Simulation summary

## Sn2Au2CuAg (space group Cmcm), +1.2% biaxial strain in the (001) plane
DFT (PBEsol) results
remark: doubtful
energy relative to the unstrained cell: 2.886 meV/atom

## SiCO4 (space group P21)
SevenNet-0 (machine-learned potential) results
remark: without LO-TO splitting
highest zone-center phonon frequency: 1234 cm⁻¹

## Cu2AgSb (space group F-43m), at 4 GPa
DFT (r2SCAN) results
density of states within about 0.2 eV of the Fermi level: 0.279 states/eV per atom
mean Fermi velocity: 6.483 10⁵ m/s

## Hf2ZrS2Se4 (space group Cm)
PET-MAD-S 1.6+D3(BJ) (machine-learned potential) results
formation energy: -1.7 eV per atom

## cubic AlLaO3
LAK results
mean electron effective mass: 0.55 electron masses

## In4N3F3 (space group C2)
PET-MAD-S 1.6 (machine-learned potential) results
bulk modulus: 130 GPa

## SnSi3C4 (space group P3m1), +3% biaxial strain in the (0001) plane
GW (G0W0 from PBE) results
computed smallest direct gap: 3.456 eV

## RuNi2Si6 (space group I4/mmm), at 4.5 GPa
DFT (PBEsol) results
computed band gap: 0.0 eV

## costibite CoSbS, -1% biaxial strain in the (100) plane
DFT (PBEsol) results
remark: doubtful
density of states within about 0.2 eV of the Fermi level: 0.141 states/eV per atom

## 1T-HfSe2 (space group P-3m1), +2.25% shear strain between [11-20] and [0001]
DFT (LDA) results
computed band gap: 0.0 eV
experiment: unstrained HfSe2 (P-3m1): band gap = 1.1 eV

## Ni3PdGeSi3 (space group Pm)
PET-OMat-S (machine-learned potential) results
lowest optical phonon at the zone centre (negative if imaginary): 118.5 cm⁻¹

## AlGaAsSb (space group I212121)
DFT (r2SCAN) results
formation energy: -0.4 eV per atom